DFT results

r²SCAN run on NbWMo (space group #12), under 16 GPa finished: unit-cell parameter a = 9.424 Å, unit-cell parameter b = 4.441 Å, unit-cell parameter c = 5.457 Å, density ρ = 13.27 g/cm3, average nearest-neighbor distance ⟨dNN⟩ = 2.708 Å, minimum nearest-neighbour distance for W = 2.701 Å
r²SCAN run on MnPd₈ (space group #139), (110) plane strained biaxially by -1% finished: unit-cell parameter a = 8.314 Å, unit-cell parameter c = 3.858 Å, density ρ = 11.29 g/cm3, average nearest-neighbor distance ⟨dNN⟩ = 2.721 Å, shortest bond length from Pd to its first coordination sphere = 2.713 Å, largest Pd–ligand distance in the first coordination shell = 2.804 Å
GGA-PBEsol run on FePdS₂ (space group #187) finished: unit-cell parameter a = 3.055 Å, density ρ = 6.397 g/cm3, average nearest-neighbor distance ⟨dNN⟩ = 2.242 Å, largest S–ligand distance in the first coordination shell = 2.261 Å
GGA-PBEsol run on Ga₃Al₂N₄Sb (space group #8), (001) plane strained biaxially by +1% finished: unit-cell parameter a = 11.23 Å, unit-cell parameter b = 3.260 Å, unit-cell parameter c = 8.440 Å, density ρ = 5.468 g/cm3, average nearest-neighbor distance ⟨dNN⟩ = 2.016 Å, shortest bond length from N to its first coordination sphere = 1.936 Å
GGA-PBEsol run on MnPtCo₃Ni₃ (space group #38), (010) plane strained biaxially by +0.5% finished: unit-cell parameter a = 3.605 Å, unit-cell parameter b = 6.975 Å, unit-cell parameter c = 7.239 Å, density ρ = 11.00 g/cm3, average nearest-neighbor distance ⟨dNN⟩ = 2.480 Å, shortest bond length from Mn to its first coordination sphere = 2.480 Å
GGA-PBEsol run on YFeB (space group #129), under 4 GPa finished: unit-cell parameter a = 3.470 Å, unit-cell parameter c = 7.346 Å, density ρ = 5.840 g/cm3, average nearest-neighbor distance ⟨dNN⟩ = 2.264 Å, shortest bond length from B to its first coordination sphere = 2.020 Å, largest B–ligand distance in the first coordination shell = 2.020 Å
HSE run on Zr₂Pt₂GaBi (space group #122) finished: unit-cell parameter a = 6.338 Å, unit-cell parameter c = 12.63 Å, density ρ = 11.14 g/cm3, average nearest-neighbor distance ⟨dNN⟩ = 2.680 Å, shortest bond length from Zr to its first coordination sphere = 2.649 Å, largest Zr–ligand distance in the first coordination shell = 3.234 Å
r²SCAN run on ZrPt6Ag (space group P4/mmm), -1.2% biaxial strain in the (001) plane finished: unit-cell parameter a = 3.951 Å, unit-cell parameter c = 8.117 Å, density ρ = 17.95 g/cm3, average nearest-neighbor distance ⟨dNN⟩ = 2.794 Å, shortest bond length from Pt to its first coordination sphere = 2.794 Å, largest Pt–ligand distance in the first coordination shell = 2.846 Å
r2SCAN+D3(BJ) run on Zr₃Se₂ (space group #139) finished: unit-cell parameter a = 3.619 Å, unit-cell parameter c = 16.38 Å, density ρ = 6.682 g/cm3, average nearest-neighbor distance ⟨dNN⟩ = 2.749 Å, shortest bond length from Se to its first coordination sphere = 2.731 Å, largest Se–ligand distance in the first coordination shell = 2.822 Å
r2SCAN+D3(BJ) run on TaW2ReS8 (space group Cm), -1% uniaxial strain along [001] finished: unit-cell parameter a = 24.66 Å, unit-cell parameter b = 3.247 Å, unit-cell parameter c = 5.494 Å, density ρ = 7.674 g/cm3, average nearest-neighbor distance ⟨dNN⟩ = 2.398 Å, shortest bond length from S to its first coordination sphere = 2.378 Å
r²SCAN run on Ni₆ZnPb (space group #187) finished: unit-cell parameter a = 5.229 Å, unit-cell parameter c = 4.154 Å, density ρ = 10.55 g/cm3, average nearest-neighbor distance ⟨dNN⟩ = 2.503 Å
GGA-PBEsol run on Fe₄Pt₄Ni (space group #139), under 4 GPa finished: unit-cell parameter a = 8.017 Å, unit-cell parameter c = 3.617 Å, density ρ = 15.18 g/cm3, average nearest-neighbor distance ⟨dNN⟩ = 2.592 Å, shortest bond length from Fe to its first coordination sphere = 2.575 Å, largest Fe–ligand distance in the first coordination shell = 2.713 Å
r2SCAN+D3(BJ) run on C6H2B2Cl2O4 (space group P-1), at 2 GPa finished: unit-cell parameter a = 4.166 Å, unit-cell parameter b = 6.537 Å, unit-cell parameter c = 7.187 Å, density ρ = 2.110 g/cm3, average nearest-neighbor distance ⟨dNN⟩ = 1.345 Å, shortest bond length from B to its first coordination sphere = 1.377 Å; vs expt.: C6H2B2Cl2O4 (P-1): a = 4.411, b = 6.761, c = 7.515 Å (100 K, diffraction, on the paper's own axes)
GGA-PBEsol run on Pb2CdSn3S6 (space group C2/m), -3% uniaxial strain along [100] finished: unit-cell parameter a = 17.20 Å, unit-cell parameter b = 4.103 Å, unit-cell parameter c = 8.162 Å, density ρ = 6.311 g/cm3, average nearest-neighbor distance ⟨dNN⟩ = 2.709 Å, shortest bond length from S to its first coordination sphere = 2.590 Å
r²SCAN run on Hf₂Ir₃Ni₃ (space group #47), (010) plane strained biaxially by +1.5% finished: unit-cell parameter a = 3.911 Å, unit-cell parameter b = 3.814 Å, unit-cell parameter c = 7.675 Å, density ρ = 16.10 g/cm3, average nearest-neighbor distance ⟨dNN⟩ = 2.698 Å, shortest bond length from Ir to its first coordination sphere = 2.686 Å
r²SCAN run on Ta₂MoO₆ (space group #162) finished: unit-cell parameter a = 5.188 Å, unit-cell parameter c = 4.544 Å, density ρ = 8.682 g/cm3, average nearest-neighbor distance ⟨dNN⟩ = 2.030 Å